First-principles data

cubic magnesium oxide (MgO) (space group Pm3̄n, no. 223)
functional: GGA-PBEsol
Poisson's ratio (Voigt–Reuss–Hill average): 0.348
speed of sound (longitudinal, polycrystalline): 7.899 km s⁻¹
transverse wave speed c_T in a polycrystalline solid: 3.816 km s⁻¹
elastic-constant Debye temperature T_D: 523.2 K
lab value: MgO (Fm-3m): longitudinal speed of sound = 9.5 km/s (298 K), transverse speed of sound = 5.968 km/s (polycrystal, 99.95% dense, 295 K, ultrasonic interferometry), Debye temperature = 942 K (298 K, from elastic constants, sound velocities); MgO (cubic, Fm-3m): Poisson's ratio = 0.175 (293 K, polycrystal average from single-crystal data)